First-principles data

When Mn3NiN (Pm-3m) (+1.5% uniaxial strain along [001]) is calculated with PBEsol, the calculated energy band gap is 0.00 eV.

When ordered W0.25Mo0.75 (#51) (+3.6% uniaxial deformation along [001]) is calculated with TPSS, the mean density of states in a window of roughly ±0.2 eV centred on EF is 0.575 states/eV per atom.

When Pb2ZrTiO6 (P4/mmm) is calculated with PBE, the mass density is 7.912 g/cm³, the mean nearest-neighbor separation is 2.162 Å, the a is 4.100 Å, the unit cell dimension c is 8.111 Å and the mean distance between the zirconium site and the 6 closest atoms is 2.078 Å.

When ordered Ta0.25Nb0.75P (#6) (-0.5% uniaxial deformation along [001]) is calculated with PET-OMAD-S (machine-learned potential), the strain energy Es is 0.253 meV atom⁻¹ and the stress along the uniaxial loading direction (positive for tension) is -0.942 GPa.

We ran PET-OMat-S (machine-learned potential) on ordered Ta0.5Nb0.5B (#11) (P21/m-type order, 60% pairs of dissimilar atoms) and found that its cell volume per atom is 11.5 Å³/atom.

We ran LDA on a 2D slab of BiCl3 (uniaxially strained in-plane by -0.8%, normal to a shortest lattice vector) and found that its electron effective mass m* is 0.67 m_0.

When Co2SrRb2F8 (#166) is calculated with PBE+U, the cell volume per atom is 18.6 Å³/atom.

In experiments on InP (P63mc), the band gap is 1.42 eV (nanostructure, 300 K, photoluminescence). We ran HSE03 on InP (#186) (constrained to the InAs lattice) and found that its calculated energy band gap is 0.65 eV.

When ordered W0.5Mo0.5O3 (#11) (+0.75% isotropic strain within the (001) plane) is calculated with rev-vdW-DF2, the a is 3.869 Å, the b is 3.766 Å, the unit cell dimension c is 14.05 Å, the mass density is 6.100 g/cm³, the mean nearest-neighbor separation is 1.789 Å and the shortest bond length from W to its first coordination sphere is 1.708 Å.

We ran MACE-MPA-0 (machine-learned potential) on fluorite-type Ga2Au and found that its GH is 13.73 GPa, its Hill Young's modulus EH is 38.57 GPa, its C11 is 78.60 GPa, its C12 is 61.42 GPa and its C44 is 18.80 GPa.

When NiAs-type NiS is calculated with PBE (remark: doubtful), the mean Fermi speed is 3.495 10⁵ m/s.

When MoRuSe2Te2 (P2/m) (at 1 GPa) is calculated with PBE, the a is 5.533 Å, the b is 3.632 Å, the unit cell dimension c is 6.453 Å, the mass density is 7.824 g/cm³, the mean nearest-neighbor separation is 2.560 Å and the shortest bond length from Te to its first coordination sphere is 2.610 Å.

When Al2Cd3O6 (#160) is calculated with MACE-MPA-0 (machine-learned potential), the cell volume per atom is 12.9 Å³/atom.

When C3Si3N8 (#146) is calculated with PET-OMat-S+D3(BJ) (machine-learned potential), the lowest optical-branch frequency at the BZ center (negative for an imaginary mode) is 164.5 cm⁻¹.

We ran rev-vdW-DF2 on NiIrRu2Si8 (#10) (+1% isotropic strain within the (001) plane) and found that its calculated energy band gap is 0.00 eV.

We ran PBEsol on Co3Fe3Si2 (#160) (-1.5% isotropic strain within the (0001) plane) (remark: doubtful) and found that its mean density of states in a window of roughly ±0.2 eV centred on EF is 0.473 states/eV per atom and its spin polarisation in the vicinity of the Fermi level is -8.44 %.